formula & space group & system & theory & result & lab value \\
\hline
cubic SrAl$_{2}$ & Fd$\bar{3}$m & in the LaAl$_{2}$ lattice & DFT-PBE & electronic density of states near the Fermi level (within about 0.2 eV) 0.476 states/eV per atom & - \\
body-centered cubic Li & - & +0.8% isotropic strain within the (001) plane & WC & electronic density of states near the Fermi level (within about 0.2 eV) 0.477 states/eV per atom; mean Fermi speed 8.407 10⁵ m/s; isotropically averaged Drude plasma energy 6.743 eV; in-plane Drude plasma frequency 6.732 eV; intraband plasma frequency ω$_{p}$ (E ∥ c) 6.766 eV; orientationally averaged ρλ figure of merit 9.385 10⁻¹⁶ Ω m² & unstrained Li (Im-3m): plasma energy 6.4 eV (Drude fit to optical data), plasma energy 6.4 eV (by fitting optical data) \\
cubic LiRuAl$_{2}$ & Fm$\bar{3}$m & - & DFT (LDA) & electronic density of states near the Fermi level (within about 0.2 eV) 0.371 states/eV per atom; mean Fermi speed 7.490 10⁵ m/s; Voigt–Reuss–Hill shear modulus 67.11 GPa; Hill-averaged Young's modulus 173.4 GPa; elastic modulus C$_{11}$ 181.4 GPa; elastic modulus C$_{12}$ 117.9 GPa & - \\
tetragonal Ti$_{3}$CN$_{2}$ & I4/mmm & in the Zr$_{3}$CN$_{2}$ lattice & DFT-PBEsol & electronic density of states near the Fermi level (within about 0.2 eV) 0.458 states/eV per atom; isotropically averaged Drude plasma energy 4.775 eV; in-plane Drude plasma frequency 5.510 eV; intraband plasma frequency ω$_{p}$ (E ∥ c) 2.774 eV; orientationally averaged ρλ figure of merit 10.70 10⁻¹⁶ Ω m²; bulk resistivity × MFP, basal plane 8.318 10⁻¹⁶ Ω m² & - \\
tetragonal CaIrSi$_{3}$ & I4mm & in the LaIrSi$_{3}$ lattice & DFT-PBEsol & electronic density of states near the Fermi level (within about 0.2 eV) 0.368 states/eV per atom; isotropically averaged Drude plasma energy 4.358 eV; in-plane Drude plasma frequency 4.092 eV; intraband plasma frequency ω$_{p}$ (E ∥ c) 4.846 eV; orientationally averaged ρλ figure of merit 16.14 10⁻¹⁶ Ω m²; bulk resistivity × MFP, basal plane 18.51 10⁻¹⁶ Ω m² & - \\
C54 TiSi2 & Fddd & - & DFT-PBEsol & electronic density of states near the Fermi level (within about 0.2 eV) 0.364 states/eV per atom; isotropically averaged Drude plasma energy 5.157 eV; orientationally averaged ρλ figure of merit 12.12 10⁻¹⁶ Ω m² & plasma energy 4.2 eV (Drude fit to optical constants) \\
tetragonal GaAl$_{2}$N$_{2}$As & I$\bar{4}$m2 & - & DFT-r2SCAN & electronic density of states near the Fermi level (within about 0.2 eV) 0.121 states/eV per atom & - \\
rhombohedral ordered GaP$_{0.5}$As$_{0.5}$ & R$\bar{3}$m & - & DFT-PBEsol & electronic density of states near the Fermi level (within about 0.2 eV) 0.459 states/eV per atom; mean Fermi speed 8.300 10⁵ m/s; isotropically averaged Drude plasma energy 7.893 eV; in-plane Drude plasma frequency 7.884 eV; intraband plasma frequency ω$_{p}$ (E ∥ c) 7.909 eV; orientationally averaged ρλ figure of merit 8.288 10⁻¹⁶ Ω m² & - \\
L12 ScPt3 & Pm-3m & - & DFT-PBE & electronic density of states near the Fermi level (within about 0.2 eV) 0.694 states/eV per atom; mean Fermi speed 3.802 10⁵ m/s & - \\
Heusler TiCu$_{2}$In & - & - & WC & electronic density of states near the Fermi level (within about 0.2 eV) 0.473 states/eV per atom; mean Fermi speed 4.538 10⁵ m/s & - \\
ε-TiH2 & I4/mmm & - & DFT-PBEsol & electronic density of states near the Fermi level (within about 0.2 eV) 0.381 states/eV per atom; Voigt–Reuss–Hill shear modulus 25.85 GPa; Hill-averaged Young's modulus 73.35 GPa; elastic modulus C$_{11}$ 235.8 GPa; elastic modulus C$_{12}$ 110.9 GPa; elastic modulus C$_{13}$ 126.6 GPa & - \\
trigonal Pt$_{2}$In$_{3}$ & P$\bar{3}$m1 & - & DFT-PBEsol & electronic density of states near the Fermi level (within about 0.2 eV) 0.225 states/eV per atom; isotropically averaged Drude plasma energy 5.234 eV; in-plane Drude plasma frequency 5.716 eV; intraband plasma frequency ω$_{p}$ (E ∥ c) 4.105 eV; orientationally averaged ρλ figure of merit 18.37 10⁻¹⁶ Ω m²; bulk resistivity × MFP, basal plane 15.67 10⁻¹⁶ Ω m² & - \\
cubic Mo$_{3}$Al & Pm$\bar{3}$m & - & DFT-r2SCAN & electronic density of states near the Fermi level (within about 0.2 eV) 0.709 states/eV per atom; mean Fermi speed 4.863 10⁵ m/s; elastic modulus C$_{11}$ 195.5 GPa; elastic modulus C$_{12}$ 235.8 GPa; elastic modulus C$_{44}$ 93.07 GPa & - \\
cubic NbTiMo$_{2}$ & Fm$\bar{3}$m & - & revPBE & electronic density of states near the Fermi level (within about 0.2 eV) 1.077 states/eV per atom; mean Fermi speed 5.120 10⁵ m/s & - \\
LiPd2Ge & Fm-3m & on the lattice of LiPd2Sn & optB88-vdW & electronic density of states near the Fermi level (within about 0.2 eV) 0.553 states/eV per atom; mean Fermi speed 5.816 10⁵ m/s & - \\
tetragonal Ti$_{2}$VC$_{3}$ & I4/mmm & - & DFT (LDA) & electronic density of states near the Fermi level (within about 0.2 eV) 0.346 states/eV per atom; Voigt–Reuss–Hill shear modulus 213.1 GPa; Hill-averaged Young's modulus 517.4 GPa; elastic modulus C$_{11}$ 565.8 GPa; elastic modulus C$_{12}$ 202.4 GPa; elastic modulus C$_{13}$ 132.6 GPa & - \\
Heusler ScPd$_{2}$In & Fm$\bar{3}$m & - & AM05 & electronic density of states near the Fermi level (within about 0.2 eV) 0.497 states/eV per atom; mean Fermi speed 6.424 10⁵ m/s & - \\
hcp Hf & P63/mmc & - & LAK & electronic density of states near the Fermi level (within about 0.2 eV) 0.602 states/eV per atom; mean Fermi speed 5.085 10⁵ m/s & - \\
monoclinic ordered W$_{0.5}$Mo$_{0.5}$ & P2$_{1}$/m & - & RPBE & electronic density of states near the Fermi level (within about 0.2 eV) 0.515 states/eV per atom; mean Fermi speed 7.344 10⁵ m/s & - \\
B2 YZn & Pm$\bar{3}$m & +2% equibiaxial strain in (001), other strain components zero & DFT-PBEsol & electronic density of states near the Fermi level (within about 0.2 eV) 1.131 states/eV per atom; mean Fermi speed 2.979 10⁵ m/s; isotropically averaged Drude plasma energy 4.149 eV; in-plane Drude plasma frequency 4.191 eV; intraband plasma frequency ω$_{p}$ (E ∥ c) 4.065 eV; orientationally averaged ρλ figure of merit 10.55 10⁻¹⁶ Ω m² & - \\
hcp Ti & - & - & DFT-r2SCAN & electronic density of states near the Fermi level (within about 0.2 eV) 0.836 states/eV per atom; mean Fermi speed 3.342 10⁵ m/s & - \\
cubic Li$_{2}$PdSb & F$\bar{4}$3m & - & rev-vdW-DF2 & electronic density of states near the Fermi level (within about 0.2 eV) 0.332 states/eV per atom; mean Fermi speed 7.720 10⁵ m/s & - \\
IrCuAl2 & P4/mmm & - & DFT-r2SCAN & electronic density of states near the Fermi level (within about 0.2 eV) 0.255 states/eV per atom; Voigt–Reuss–Hill shear modulus 90.38 GPa; Hill-averaged Young's modulus 233.0 GPa; elastic modulus C$_{11}$ 284.2 GPa; elastic modulus C$_{12}$ 132.6 GPa; elastic modulus C$_{13}$ 150.3 GPa & - \\
cubic Ru$_{3}$Mo & Pm$\bar{3}$m & - & DFT-PBEsol & electronic density of states near the Fermi level (within about 0.2 eV) 0.868 states/eV per atom; Voigt–Reuss–Hill shear modulus 178.2 GPa; Hill-averaged Young's modulus 452.3 GPa; isotropically averaged Drude plasma energy 7.928 eV; orientationally averaged ρλ figure of merit 5.232 10⁻¹⁶ Ω m²; Poisson's ratio from the Hill-averaged bulk and shear moduli 0.269 & - \\
rutile OsO$_{2}$ & - & under an applied pressure of 10 GPa & DFT-r2SCAN & electronic density of states near the Fermi level (within about 0.2 eV) 0.354 states/eV per atom & - \\
C15 YIr$_{2}$ & - & - & DFT-r2SCAN & electronic density of states near the Fermi level (within about 0.2 eV) 0.559 states/eV per atom; isotropically averaged Drude plasma energy 2.531 eV; orientationally averaged ρλ figure of merit 25.51 10⁻¹⁶ Ω m² & - \\
Au & - & - & DFT-PBE & electronic density of states near the Fermi level (within about 0.2 eV) 0.292 states/eV per atom; mean Fermi speed 13.24 10⁵ m/s; Voigt–Reuss–Hill shear modulus 18.33 GPa; Hill-averaged Young's modulus 52.68 GPa; elastic modulus C$_{11}$ 154.4 GPa; elastic modulus C$_{12}$ 132.9 GPa & shear modulus 27 GPa (approximate value), Young's modulus 78.5 GPa (fcc, hard-drawn metal), C11 192.3 GPa (fcc, 300 K), C12 163.1 GPa (fcc, 300 K) \\
cubic V & Im$\bar{3}$m & +1% isotropic strain within the (001) plane & DFT-PBEsol & electronic density of states near the Fermi level (within about 0.2 eV) 1.728 states/eV per atom; mean Fermi speed 4.037 10⁵ m/s; isotropically averaged Drude plasma energy 8.338 eV; in-plane Drude plasma frequency 8.280 eV; intraband plasma frequency ω$_{p}$ (E ∥ c) 8.454 eV; orientationally averaged ρλ figure of merit 3.400 10⁻¹⁶ Ω m² & unstrained V (Im-3m): plasma energy 5.2 eV, plasma energy 5.16 eV (Drude fit by eye to infrared optical constants) \\
tetragonal AlZrCSi & P4/mmm & - & DFT-PBEsol & electronic density of states near the Fermi level (within about 0.2 eV) 0.522 states/eV per atom; mean Fermi speed 5.644 10⁵ m/s; Voigt–Reuss–Hill shear modulus 26.38 GPa; Hill-averaged Young's modulus 73.92 GPa; elastic modulus C$_{11}$ 228.5 GPa; elastic modulus C$_{12}$ 186.4 GPa & - \\
cubic Ni$_{2}$AgGe & Fm$\bar{3}$m & in the Ni$_{2}$AgSn lattice & DFT-PBE & electronic density of states near the Fermi level (within about 0.2 eV) 0.699 states/eV per atom; mean Fermi speed 4.773 10⁵ m/s; largest single-site spin moment (m$_{max}$) 0.000 μB & - \\
trigonal Nb$_{2}$TaCN$_{2}$ & P3m1 & - & DFT-PBEsol & electronic density of states near the Fermi level (within about 0.2 eV) 0.397 states/eV per atom; Voigt–Reuss–Hill shear modulus 208.2 GPa; Hill-averaged Young's modulus 515.1 GPa; elastic modulus C$_{11}$ 587.6 GPa; elastic modulus C$_{12}$ 207.4 GPa; elastic modulus C$_{13}$ 134.7 GPa & - \\
tetragonal CaNi$_{2}$Si$_{2}$ & I4/mmm & - & DFT-r2SCAN & electronic density of states near the Fermi level (within about 0.2 eV) 0.556 states/eV per atom; isotropically averaged Drude plasma energy 5.508 eV; in-plane Drude plasma frequency 5.532 eV; intraband plasma frequency ω$_{p}$ (E ∥ c) 5.460 eV; orientationally averaged ρλ figure of merit 9.471 10⁻¹⁶ Ω m²; bulk resistivity × MFP, basal plane 8.760 10⁻¹⁶ Ω m² & - \\